Calculated properties

compound  symmetry  system  functional  result  expt.
rhombohedral BiFeO3  R3c, no. 161  -  rSCAN  calculated direct band gap 1.834 eV  -
ReWS4  P-3m1  on the lattice of TaWS4  PBEsol  density of states within about 0.4 eV of the Fermi energy 0.462 states/eV per atom; maximum spin magnetic moment on a single atom 0.000 Bohr magnetons  -
hexagonal Sn  P6_3/mmc, no. 194  -0.8% isotropic strain within the (11-20) plane  PBEsol  lattice parameter a 4.599 angstrom; lattice constant c 14.98 angstrom; ρ 5.708 g cm⁻³; ⟨d_NN⟩ 2.812 angstrom; min. Sn–1NN distance 2.809 angstrom; maximum distance from Sn to its first-shell neighbors 2.832 angstrom  unstrained Sn (body-centred tetragonal, I41/amd): density = 7.28 g/cm³
tetragonal ordered MgS0.4Se0.6  I-4m2, no. 119  -  PBE  calculated E_gap 2.70 eV  -
B1 InN  -  -  PBE  Debye temperature from elastic constants 482.8 K  InN (P63mc): Debye temperature = 660 K (calorimetric, fit over narrow temperature range, heat capacity Debye fit)
orthorhombic MgCd2Se3  Imm2, no. 44  -  PBEsol  volume per atom 27.5 Å3/atom  -
3C-SiC  -  -  GW (G0W0 from PBE)  calculated E_gap 2.24 eV  band gap = 2.2 eV (β (cubic, diamond-type))
calcite-type InBO3  -  -  PBEsol  volume per atom 10.5 Å3/atom  volume = 10.36 Å³/atom (296 K, diffraction)
Pb5STe4  I4/mmm  at 0.5 GPa  PBE  m_h* (harmonic average over directions) 0.137 m_e  -
tetragonal Cd4SSeTe2  P-42m, no. 111  -  PBEsol  m_h* (harmonic average over directions) 0.134 m_e  -
trigonal BAl5N5P  P3m1, no. 156  -  PET-OMAD-S (machine-learned potential)  G_VRH 110.5 GPa; Hill-averaged Young's modulus 275.0 GPa; C11 353.1 GPa; C12 114.3 GPa; C13 79.28 GPa; C33 360.0 GPa  -
tetragonal ordered Zr0.5Ti0.5O2  I-4m2, no. 119  -  LDA  lattice parameter a 3.858 angstrom; lattice constant c 10.06 angstrom; ρ 4.505 g cm⁻³; ⟨d_NN⟩ 1.963 angstrom  Zr0.5Ti0.5O2 (orthorhombic, Pbcn): density = 5.15 g/cm³ (theoretical density from unit cell)